Calculated properties

Formula	Symmetry	Functional	Volume [Å³/atom]	measured
tetragonal GaTl2Zr	#139	TM	21.3	-
orthorhombic tungsten mononitride	#62	r2SCAN	10.2	WN (P-6m2): volume 10.23 Å³/atom (diffraction)